| Crystal | Space group | Case | Functional | Remark | Computed band-gap energy [eV] | measured |
|---|---|---|---|---|---|---|
| GaS | P63/mmc | - | LDA | - | 0.00 | GaS (beta polytype, hexagonal, P63/mmc): band gap 2.59 eV (77 K) |
| Pb2GeSi5 | Cm | - | PBEsol | - | 0.00 | - |
| hexagonal O<sub>3</sub>W | P6/mmm, no. 191 | sheared by +1.5% between the [11-20] and [1-100] axes | HSE06@PBE | - | 2.16 | O3W (hexagonal, P6/mmm): optical gap 3.17 eV (nanostructure, hydrothermal nanosheet film grown with 20% ethanol, UV-Vis Tauc plot) |
| ilmenite-type O<sub>3</sub>TiZn | R-3, no. 148 | - | PBE | - | 3.05 | band gap 3.06 eV |
| CoH<sub>5</sub>LiSc | P4/nmm, no. 129 | under biaxial strain of -1.5% in the (001) plane | HSE06 | doubtful: the step to a band edge, which was taken from another method's bands, may not hold here | 1.36 | - |
| Ni2In3 | P-3m1 | -2% biaxial strain in the (0001) plane | LDA | - | 0.00 | - |
| AgAuCu<sub>2</sub>Sn<sub>2</sub> | I4mm, no. 107 | P = 1.5 GPa | LDA | - | 0.00 | - |
| WMoSe2Te2 | P-6m2 | +2.4% biaxial strain in the (0001) plane, other dimensions held | rev-vdW-DF2 | - | 0.22 | - |
| CSi | P3m1, no. 156 | under biaxial strain of -1.2% in the (10-10) plane | HSE06@PBE | - | 2.59 | unstrained CSi (6H, P63mc): band gap 3.02 eV (0 K, indirect) |
| H<sub>2</sub>MgMoO<sub>5</sub> | P-1, no. 2 | +2% strain applied along the [001] axis | LDA | - | 3.84 | - |
| NiCO3 | R-3c | +1% biaxial strain in the (0001) plane | PBEsol | - | 1.46 | - |
| O<sub>2</sub>SnZn | P4/nmm, no. 129 | - | HSE06 | doubtful: the step to a band edge, which was taken from another method's bands, may not hold here | 1.11 | - |